Simulation summary

Formula & Space group & Theory & Volume [Å³/atom] & experiment \\
\hline
Y2Rh3Si & R-3m & r2SCAN & 17.2 & - \\
ZrCuSn & #62 & r2SCAN & 18.6 & - \\
TaVW$_6$ & #65 & r2SCAN & 15.8 & - \\
Sc6CP3 & P21/c & r2SCAN & 18.2 & - \\
ScAg8Zn4 & I4/mmm & r2SCAN & 16.9 & - \\
BaY$_3$F$_{11}$ & #51 & r2SCAN & 20.4 & - \\
Na$_6$UMo$_4$O$_{18}$ & #2 & r2SCAN & 15.0 & volume 14.95 Å³/atom (diffraction) \\
TlOsO4 & I41/a & r2SCAN & 18.1 & - \\
BaHo$_4$Si$_5$O$_{17}$ & #11 & r2SCAN & 13.2 & - \\
RbTlNpBr$_6$ & #163 & r²SCAN+U & 41.1 & - \\
Fe$_2$TaSn & #225 & r2SCAN & 14.7 & - \\
Sc$_2$Rh$_2$Ga$_3$Ge & #8 & r2SCAN & 16.4 & - \\
Ba$_{2}$BiO$_{9}$ScTi$_{2}$ & Cmmm & r2SCAN & 12.9 & - \\
CsCuAuBr6 & P1 & r²SCAN+rVV10 & 32.4 & - \\
PdAu4In2 & Cmmm & r2SCAN & 19.3 & - \\
K$_3$Mn$_2$InCl$_9$ & #164 & r²SCAN+U+rVV10 & 26.6 & - \\
Rh5Pt2 & I4/mmm & r2SCAN & 14.2 & - \\
NpPO$_4$ & #14 & r²SCAN+U & 12.6 & - \\
VCo$_3$Al$_2$ & #123 & r2SCAN & 11.7 & - \\
C$_{30}$H$_{30}$N$_4$O$_8$ & #2 & r²SCAN+rVV10 & 8.8 & - \\
Ba$_2$NiPt$_4$Sb$_3$ & #115 & r2SCAN & 23.1 & - \\
CaMnO$_2$ & #166 & r²SCAN+U & 12.3 & - \\
Ba$_6$PN$_2$ & #12 & r²SCAN+rVV10 & 39.3 & - \\
CaYGa3 & Cmcm & r2SCAN & 22.8 & - \\
Ca$_3$RhIn$_3$Sn$_2$ & #189 & r2SCAN & 25.1 & - \\
KPbFe$_2$I$_8$ & #1 & r²SCAN+U+rVV10 & 42.0 & - \\
Tl2PuO2Cl4 & C2/m & r²SCAN+U & 26.1 & - \\
NaAmIrH$_6$ & #216 & r2SCAN & 11.0 & - \\
gold(III) fluoride (AuF$_3$) & #178 & r²SCAN+rVV10 & 14.8 & - \\
Mo$_4$O$_{11}$ & #1 & r²SCAN+U & 15.5 & Mo4O11 (Pna21): volume 15.03 Å³/atom (diffraction) \\
K$_4$Cu$_3$Cl$_{10}$ & #139 & r²SCAN+U & 23.8 & - \\
Zr$_2$PS & #160 & r2SCAN & 18.4 & - \\